Simulation summary

Crystal; Symmetry; expt.; Functional; Volume per atom [Å³ per atom]
I₅Nb₂Se; #9; -; r2SCAN+rVV10; 33.2
LuPt3B2; P6/mmm; -; PBE; 14.1
B₃Fe₅; #140; -; r2SCAN; 9.0
NiAs-type CoSb; #194; volume 16.79 Å³/atom (diffraction); PBE; 16.9